BaB6 (Pm-3m): theory against experiment

Thermal expansion at 300 K. Calculations give 1.801 10⁻⁶/K with PET-OMAD-S (machine-learned potential), 4.537 10⁻⁶/K with PBEsol and 4.83 10⁻⁶/K with PBE. In the lab it is 6.47 10⁻⁶/K (CaB6 type), 6.5 10⁻⁶/K, 6.8 10⁻⁶/K (CaB6 type, mean value) and 6.84 10⁻⁶/K (cubic).

Volume. Calculations give 10.94 Å³/atom with PBEsol, 11.01 Å³/atom with PBE0, 11.04 Å³/atom with optB86b-vdW, 11.01 Å³/atom with HSE06, 11.01 Å³/atom with rev-vdW-DF2, 11.1 Å³/atom with r2SCAN, 10.84 Å³/atom with revPBE+D3(BJ), 10.71 Å³/atom with LDA, 11.42 Å³/atom with vdW-DF2, 10.87 Å³/atom with HSEsol, 10.87 Å³/atom with PBE+D3, 11.12 Å³/atom with PBE, 11.05 Å³/atom with r2SCAN+rVV10 and 10.99 Å³/atom with r2SCAN+D3. Measurements give 11.11 Å³/atom (diffraction).